DFT results

Task: estimate the r²SCAN result for rocksalt AsSc.
Answer: formation energy -1.6 eV/atom
When it is measured, the formation enthalpy is -268 kJ/mol (298 K, thermochemical tables).

Task: estimate the PBE result for cubic BaO3Ti (Pm-3m, #221).
Answer: formation energy -3.1 eV/atom
In experiments on BaO3Ti (P4mm), the formation enthalpy is -1659.8 kJ/mol (298 K).

Q: What does optB86b-vdW give for trigonal AlBPSb (P3m1, #156)?
A: The formation energy is -0.1 eV/atom.

Q: What does PBE give for orthorhombic ordered Ta0.75Nb0.25C (Pmmm, #47)?
A: The formation energy is -0.6 eV/atom.

Q: What does WC give for In4P3As (Pm)?
A: The formation energy is -0.2 eV/atom.

Q: What does rev-vdW-DF2 give for rhombohedral Pb2Sb2SnTe6 (R3m, #160)?
A: The formation energy is -0.2 eV/atom.

Q: What does r2SCAN+rVV10 give for IrNiGeSi (Pm) (remark: doubtful: it includes the strain energy of another functional's geometry)?
A: The formation energy is -0.5 eV/atom.

Task: estimate the LDA result for MgTiS3 (P1) (remark: doubtful: it includes the strain energy of another functional's geometry).
Answer: formation energy -1.4 eV/atom

Task: estimate the PBEsol result for Ga6Al2P7As (P3m1).
Answer: formation energy -0.4 eV/atom

Q: What does PBE+D3(BJ) give for rhombohedral ordered Sn0.5Ge2.5N4 (R-3m, #166) (remark: doubtful: it includes the strain energy of another functional's geometry)?
A: The formation energy is 0.1 eV/atom.

Q: What does LDA give for tetragonal Co3GaGeMn3 (P4mm, #99) (remark: doubtful: it includes the strain energy of another functional's geometry)?
A: The formation energy is -0.1 eV/atom.

Task: estimate the MACE-MPA-0 (machine-learned potential) result for rhombohedral Al3N7Sc4 (R-3m, #166) (R-3m ordering, 29% unlike pairs).
Answer: formation energy -1.6 eV/atom

Q: What does PBE give for Ta3Nb3Sn2 (R32)?
A: The formation energy is -0.1 eV/atom.

Q: What does PBE give for trigonal CGePbSn (P3m1, #156)?
A: The formation energy is 0.7 eV/atom.

Q: What does PBE give for WAlB3 (Cm) (remark: doubtful: it includes the strain energy of another functional's geometry)?
A: The formation energy is 0.0 eV/atom.

Task: estimate the WC result for monoclinic MoPtSi4Ti2 (Pm, #6) (remark: doubtful: it includes the strain energy of another functional's geometry).
Answer: formation energy -0.5 eV/atom

Q: What does PBE give for orthorhombic Ca5Co2Mg4 (Pbam, #55)?
A: The formation energy is 0.1 eV/atom.

Task: estimate the LDA result for PtCuAl4 (I422) (remark: doubtful: it includes the strain energy of another functional's geometry).
Answer: formation energy -0.5 eV/atom

Q: What does PBE give for orthorhombic ordered Ga0.5Al0.5As (Pmn2_1, #31)?
A: The formation energy is -0.4 eV/atom.

Task: estimate the MACE-MPA-0 (machine-learned potential) result for trigonal MnNiSe2 (P-3m1, #164).
Answer: formation energy -0.3 eV/atom

Task: estimate the PBE result for VHfSSe3 (Pm) (remark: doubtful: it includes the strain energy of another functional's geometry).
Answer: formation energy -1.1 eV/atom

Task: estimate the rSCAN result for Ga2Al2N3Sb (Pm) (remark: doubtful: it includes the strain energy of another functional's geometry).
Answer: formation energy -0.6 eV/atom

Task: estimate the r²SCAN result for orthorhombic GaHgInSe4 (Aem2, #39) (remark: doubtful: it includes the strain energy of another functional's geometry).
Answer: formation energy -0.6 eV/atom

Q: What does r²SCAN give for tetragonal In3N6Sc2Y (I4mm, #107)?
A: The formation energy is -1.0 eV/atom.